formula, symmetry, case, method, remark, result, expt.
YPd, "Cmcm, #63", +1.2% uniaxial strain parallel to [010], HSE03, -, lowest zone-centre optic mode frequency (negative when imaginary) 89.97 cm⁻¹, -
PbZnSe2, "Cm, #8", -, HSE06, -, lowest zone-centre optic mode frequency (negative when imaginary) 33.37 cm⁻¹, -
Ca2La4CoNi3, "Cm, #8", "+2% biaxial strain parallel to (001), zero out-of-plane strain", PET-OMat-S (machine-learned potential), -, lowest zone-centre optic mode frequency (negative when imaginary) 49.75 cm⁻¹, -
delta-GaSe, P63mc, -2% uniaxial strain along [1-100], PET-OMat-S+D3(BJ) (machine-learned potential), -, lowest zone-centre optic mode frequency (negative when imaginary) 12.17 cm⁻¹, -
defect chalcopyrite CdIn2Te4, "I-4, #82", at 4 GPa, r²SCAN, -, lowest zone-centre optic mode frequency (negative when imaginary) 44.00 cm⁻¹; mean phonon thermal conductivity κph at a temperature of 300 K 2.718 W/(m K); phonon thermal conductivity perpendicular to the c-axis at 300 K 2.800 W/(m K); κL along the c axis at 300 K 2.553 W/(m K); average lattice thermal conductivity of the isotopically pure crystal at 300 K 2.752 W/(m K), CdIn2Te4 (I-4) at ambient pressure: thermal conductivity 1.2 W/(m K) (300 K)
Ga3Al2As4Sb, R3m, -, PBEsol, -, lowest zone-centre optic mode frequency (negative when imaginary) 37.26 cm⁻¹, -
Zn3STe2, Imm2, -, r²SCAN, -, lowest zone-centre optic mode frequency (negative when imaginary) 57.92 cm⁻¹, -
Ti4IrCu3, "P4mm, #99", -, PBEsol, -, lowest zone-centre optic mode frequency (negative when imaginary) 50.75 cm⁻¹, -
AgMg2GaO4, "I-42m, #121", -, PET-OMAD-S (machine-learned potential), -, lowest zone-centre optic mode frequency (negative when imaginary) 80.00 cm⁻¹, -
BaY2O4, "Cmcm, #63", -, r²SCAN, -, lowest zone-centre optic mode frequency (negative when imaginary) 58.79 cm⁻¹; mean phonon thermal conductivity κph at a temperature of 300 K 7.151 W/(m K); average lattice thermal conductivity of the isotopically pure crystal at 300 K 7.172 W/(m K), "BaY2O4 (orthorhombic, Pnma): thermal conductivity 3.1 W/(m K) (298 K)"
BeAg2TiS4, I-42m, -2% uniaxial strain along [100], HSE06, -, lowest zone-centre optic mode frequency (negative when imaginary) 51.54 cm⁻¹, -
In2BiSbS2, Cm, "-3% uniaxial strain along [010], other dimensions held", r²SCAN+D3(BJ), -, lowest zone-centre optic mode frequency (negative when imaginary) 44.17 cm⁻¹, -
Ti3C, "R-3c, #167", lattice parameters set to Ti3O values, PBEsol, -, lowest zone-centre optic mode frequency (negative when imaginary) 67.10 cm⁻¹, -
Au3CuAg2, "C2/m, #12", -, r²SCAN, -, lowest zone-centre optic mode frequency (negative when imaginary) 60.98 cm⁻¹, -
ZrMn2O6, "P-31m, #162", at 10 GPa, r²SCAN, not the ground state, lowest zone-centre optic mode frequency (negative when imaginary) 207.8 cm⁻¹, -
SrLaS2F, "P4/nmm, #129", -, PET-MAD-S 1.6 (machine-learned potential), -, lowest zone-centre optic mode frequency (negative when imaginary) 20.37 cm⁻¹, -